Computed values

compound  space group  case  functional  result  expt.
FeB  P-6m2  -  r2SCAN  volume 8.0 Å³/atom  FeB (Pnma): volume 8.23 Å³/atom (300 K, diffraction)
Ba2LaTaO6  C2/m  -  HSE06  theoretical band gap 5.09 eV  -
Ni2AuZn  I4/mmm  -0.75% biaxial strain in the (001) plane  r2SCAN  mean Fermi velocity 3.203 10⁵ m/s; energy relative to the unstrained cell 0.438 meV/atom; mean in-plane stress, positive in tension -0.632 GPa  -
YAgSe2  R-3m  -  PBEsol  elastic constant C13 52.38 GPa; elastic constant C33 79.40 GPa; elastic constant C44 10.72 GPa; Poisson's ratio (Hill average) 0.373; longitudinal speed of sound in a polycrystal 3.839 km/s; transverse speed of sound in a polycrystal 1.728 km/s  -